How well do first-principles methods describe C10H6N2S3 (P21)?

Volume
- calculated, r2SCAN+rVV10: 11.75 Å³/atom
- experiment: 12.43 Å³/atom (293 K, diffraction)